Within GGA-PBE, rock salt CsCl (under 2 GPa) is found to have an atomic volume of 39.2 Å³ per atom. As measured, CsCl (Fm-3m) at ambient pressure has a volume of 43.24 Å³/atom (diffraction).
Within GGA-PBEsol, LiZnP [F-43m] (+2.25% uniaxial strain along [110]) is found to have a static k value of 15.7. As measured, unstrained LiZnP (zincblende, F-43m) has a static permittivity of 9.6.
ordered Sn0.25Ge0.25Si0.5O2 [P2/m] ((001)-plane biaxial strain: -1.2%) was studied in GGA-PBE, where its E_strained − E_unstrained equals 3.485 meV/atom and its direction-averaged in-plane stress σ_ip (positive for tension) equals -4.689 GPa.
Within GGA-PBEsol, Pb2WO5 [Pnma] (remark: doubtful: it includes the strain energy of another functional's geometry) is found to have a formation energy of -1.71 eV per atom.